LaTiPt2Zn (I-4m2) by r2SCAN+SOC → N(E) within ~0.2 eV of E_F 0.970 states/eV per atom
Al1 B1 N1 P1 (#25) by LDA → N(E) within ~0.2 eV of E_F 0.163 states/eV per atom, mean carrier speed at the Fermi energy 8.443 10⁵ m/s
Mn1 O3 Sr2 (#71) by HSE06 → N(E) within ~0.4 eV of E_F 0.088 states/eV per atom, spin polarization near the Fermi level 6.21 %, largest single-site spin moment (m_max) 3.307 μB
Pb5 S2 Sn1 Te4 (#6), under biaxial strain of -1.2% in the (100) plane by r2SCAN → unit-cell edge length a 7.828 angstrom, lattice parameter b 4.424 angstrom, lattice parameter c 11.00 angstrom, mass per unit volume 7.537 g/cm3, avg. NN distance r_NN 2.991 angstrom, distance from lead to the closest atom in its first coordination shell 2.877 angstrom
CdHg2In3Sb3Te3 (Cm) by HSE06 → electron effective mass m* 0.03 m0
Nb2W3Ta4 (P-3m1) by SevenNet-0 (machine-learned potential) → elastic modulus C44 30.84 GPa, ν_VRH 0.431, polycrystalline longitudinal elastic wave velocity v_l 4.244 km s⁻¹, aggregate shear-wave velocity V_S 1.478 km s⁻¹, Θ_D (elastic) 192.8 K
Cu1 Ni1 Rh1 Ta1 (#119) by r2SCAN+rVV10 → N(E) within ~0.2 eV of E_F 0.434 states/eV per atom, mean carrier speed at the Fermi energy 4.912 10⁵ m/s
LiMgAs (F-43m) by PBEsol → computed direct band gap 1.665 eV
3R-tantalum carbosulfide by LDA → average volume per atom 15 Å^3/atom
B2 potassium hydride by LDA → computed band-gap energy 1.9 eV
AgSn2 (Fm-3m), -1.6% biaxial strain in the (111) plane by vdW-DF → N(E) within ~0.2 eV of E_F 0.526 states/eV per atom, direction-averaged in-plane stress σ_ip (positive for tension) 1.022 GPa
Al1 Cu2 In1 S3 Se1 (#1) by HSE06 → electron effective mass m* 0.20 m0
Ag2 Au4 Cd1 Zn1 (#139) by RPA@r2SCAN (remark: doubtful: the cell and its end members may not have kept one structure) → formation energy referenced to the P4/mmm phases of Au2AgZn and Au2AgCd 28.02 meV/atom
YSb (yttrium monoantimonide) (#194) by TM → enthalpy of formation -1.1 eV per atom; vs expt.: YSb (NaCl type, Fm-3m): formation enthalpy = -53 kcal/mol
O4 Sc4 Zr1 (#87), lattice fixed to that of Sc4ZrN4 by OFR2 → N(E) within ~0.2 eV of E_F 0.520 states/eV per atom
Hf1 N2 O1 Zr1 (#107), uniaxial [110] strain of +1% by MACE-MPA-0 (machine-learned potential) → average volume per atom 18 Å^3/atom
Mo1 V1 (#129) by optPBE-vdW → average volume per atom 15 Å^3/atom
Al1 Co1 Ir1 Ta1 (#160), under biaxial strain of -2% in the (110) plane by LDA → largest single-site spin moment (m_max) 1.078 μB
ScPO4 (scandium orthophosphate) (#14), lattice fixed to that of ScSbO4 by HSE06 → computed direct band gap 4.071 eV
AgBO2 (I-42d) by r2SCAN → computed band-gap energy 1.7 eV
wurtzite boron monophosphide, uniaxial [0001] strain of -3.6% by PBEsol → average volume per atom 11 Å^3/atom; vs expt.: unstrained BP (F-43m): volume = 11.68 Å³/atom (diffraction)
RuAgO4 (I-4) by optB86b-vdW → magnetic moment 0.1 μB/atom
Ga2TeS (P63mc), at 1 GPa by rVV10 → lowest ω_opt(Γ) (< 0 if imaginary) 20.32 1/cm
LaIrGa3 (I4mm) by r2SCAN → mass per unit volume 9.019 g/cm3, avg. NN distance r_NN 2.619 angstrom, unit-cell edge length a 4.341 angstrom, lattice parameter c 10.56 angstrom, average Ir-site bond length (5 nearest neighbors) 2.484 angstrom
Cd1 Mg1 O7 V2 (#5) by LDA → enthalpy of formation -2.5 eV per atom
Zn2Y2Cu2As3P (Cm), +1% biaxial strain in the (001) plane by PBEsol → lowest ω_opt(Γ) (< 0 if imaginary) 62.65 1/cm
Au1 Hf1 (#123) by r2SCAN → computed band-gap energy 0.0 eV
Hf1 K2 Nb1 O6 (#225) by MACE-MPA-0 (machine-learned potential) → average volume per atom 14 Å^3/atom
V4GaGeC2 (P-6m2) by HSE06 → average volume per atom 12 Å^3/atom
SnPb3Te4 (Pm-3m) by optB88-vdW → enthalpy of formation -0.4 eV per atom
Bi1 Ca2 Li2 Sb1 (#187) by HSE06 → enthalpy of formation -1.0 eV per atom
ordered Sr0.5Ca0.5I2 (#65) by PBEsol → static dielectric constant κ 8